{"formula": "AgHg₂InSe₂S₂", "sg": "P1", "xc": "B1WC", "calculated direct band gap [eV]": 0.621}
{"formula": "Hf₄SnS₈Te₂", "sg": "P3m1", "xc": "r2SCAN+rVV10", "remark": "without LO-TO splitting", "maximum zone-center phonon frequency (no LO-TO splitting) [1/cm]": 325}
{"formula": "Cs₃Bi", "sg": "P6₃/mmc", "case": "keeping the Fr₃Bi lattice", "xc": "r2SCAN", "mean nearest-neighbour distance [angstrom]": 4.013, "average Cs-site bond length (first coordination sphere) [angstrom]": 4.362}
{"formula": "CrPt₆Bi", "sg": "P4/mmm", "xc": "LDA", "total magnetic moment per atom [μB per atom]": 0.4}
{"formula": "BaNiF₆", "sg": "R-3m", "case": "+4.5% biaxial strain parallel to (0001)", "xc": "HSE06", "cell parameter a [angstrom]": 7.699, "lattice parameter c [angstrom]": 6.870, "density [g/cm³]": 4.379, "mean nearest-neighbour distance [angstrom]": 1.903, "shortest Ba–neighbor distance in the first coordination shell [angstrom]": 2.779, "distance from Ba to its farthest first-shell neighbor [angstrom]": 3.014}
{"formula": "Fe₂WCSn", "sg": "P4/mmm", "xc": "r2SCAN+SOC", "total magnetic moment per atom [μB per atom]": 0.8}
{"formula": "Ag₁₂Sn₃Au", "sg": "Fmm2", "xc": "PET-MAD-S 1.6 (machine-learned potential)", "Hill-averaged shear modulus G_H [GPa]": 23.12, "E_Hill [GPa]": 63.32, "Poisson's ratio ν_H in the Hill approximation": 0.369, "isotropic aggregate V_P [km s⁻¹]": 3.281, "polycrystalline transverse sound velocity [km s⁻¹]": 1.493, "θ_D^el [K]": 189.5}
{"formula": "La₄PTe₃", "sg": "Cmmm", "xc": "HSE12s", "DOS within ~0.2 eV of E_F [states/eV per atom]": 0.430}
{"formula": "isoferroplatinum (FePt₃)", "xc": "PBEsol+DMFT", "remark": "not the ground state", "maximum PM-phase persistent d-shell moment [Bohr magnetons]": 2.880, "largest instantaneous d-shell magnetic moment [Bohr magnetons]": 3.026}
{"formula": "ScGa2AlN4", "sg": "Pmm2", "xc": "PBEsol", "static k value": 11}
{"formula": "MgGeZn₄O₆", "sg": "P3", "xc": "LDA", "calculated direct band gap [eV]": 1.998}
{"formula": "Li₂HgSiSe₄", "sg": "Pmn2₁", "xc": "PBEsol", "effective mass of electrons [m_0]": 0.19}
{"formula": "Sc4ZrFe5", "sg": "P4/mmm", "case": "at 4 GPa", "xc": "HSE06", "remark": "doubtful", "DOS within ~0.2 eV of E_F [states/eV per atom]": 0.621, "electron spin polarization in an energy window around E_F [%]": -26.71, "maximum local spin moment [Bohr magnetons]": 2.941}
{"formula": "Hf₃Zr₆Ti₃Fe₂Se₄", "sg": "P31m", "case": "P = 6 GPa", "xc": "r2SCAN+rVV10", "average volume per atom [A^3/atom]": 17}
{"formula": "D022 VAl₃", "xc": "MACE-MPA-0 (machine-learned potential)", "enthalpy of formation [eV/atom]": -0.3, "measured": "formation enthalpy = -111 kJ/mol (at 298 K, by calorimetry)"}
{"formula": "Na2Se", "sg": "Pn-3m", "xc": "LDA+SOC", "hole effective mass (harmonic mean over directions) [m_0]": 0.914}
{"formula": "Fe5GaAl2", "sg": "P42/mmc", "xc": "PET-OMat-S (machine-learned potential)", "bulk elastic modulus [GPa]": 90}
{"formula": "Ta₆Nb₆PdPt₃", "sg": "R3", "xc": "r2SCAN", "average volume per atom [A^3/atom]": 17}
{"formula": "TiV₂C₂", "sg": "R-3m", "xc": "r2SCAN", "average volume per atom [A^3/atom]": 11}
{"formula": "CoPtNi2Si4", "sg": "Pmm2", "xc": "RPA@r2SCAN", "remark": "doubtful: it includes the strain energy of another functional's geometry", "enthalpy of formation [eV/atom]": -0.4}
{"formula": "MnNi₁₂Ag₃", "sg": "P4/mmm", "xc": "PET-OMat-S (machine-learned potential)", "average volume per atom [A^3/atom]": 12}
{"formula": "Hf₆SnBi₂", "sg": "P-62m", "case": "+1.5% [0001] uniaxial strain", "xc": "PBEsol", "average volume per atom [A^3/atom]": 22}
{"formula": "Hf3VN", "sg": "Pm-3m", "case": "on the lattice of Hf3TaN", "xc": "r2SCAN", "remark": "doubtful", "total magnetic moment per atom [μB per atom]": 0.0}
{"formula": "Co₃Cu₅", "sg": "P4/mmm", "xc": "r2SCAN", "DOS within ~0.2 eV of E_F [states/eV per atom]": 0.585, "electron spin polarization in an energy window around E_F [%]": -53.16, "c11 [GPa]": 340.0, "c12 [GPa]": 52.18, "c13 [GPa]": 138.0, "c33 [GPa]": 227.3}
{"formula": "Mn₃NbZn₈", "sg": "P3m1", "case": "P = 5 GPa", "xc": "r2SCAN", "average volume per atom [A^3/atom]": 14}
{"formula": "WCoNi₂Ge₂", "sg": "P4mm", "case": "keeping the WPdNi₂Ge₂ lattice", "xc": "optPBE-vdW", "total magnetic moment per atom [μB per atom]": 0.2}
{"formula": "PdNb2S6", "sg": "C2/m", "xc": "r2SCAN+D3(BJ)", "shortest S–neighbor distance in the first coordination shell [angstrom]": 2.327, "distance from S to its farthest first-shell neighbor [angstrom]": 2.608}
{"formula": "La₂MnZnAs₂O₂", "sg": "P-4m2", "xc": "PBEsol", "average volume per atom [A^3/atom]": 18}
{"formula": "C₁₈H₁₆N₂O₄", "sg": "P-1", "case": "P = 4.5 GPa", "xc": "r2SCAN+D3(BJ)", "distance from H to its farthest first-shell neighbor [angstrom]": 1.087, "ΔV/V_0 [%]": -16.31}
{"formula": "ZrS", "sg": "P-62m", "xc": "PBEsol", "bulk elastic modulus [GPa]": 129}
{"formula": "PuIn3", "sg": "P4/mmm", "xc": "LDA", "remark": "not the ground state", "calculated E_gap [eV]": 0.0}
{"formula": "NiSi", "sg": "C2/m", "xc": "HSE06", "average volume per atom [A^3/atom]": 12, "measured": "NiSi (Pnma): volume = 12.10 Å³/atom (diffraction)"}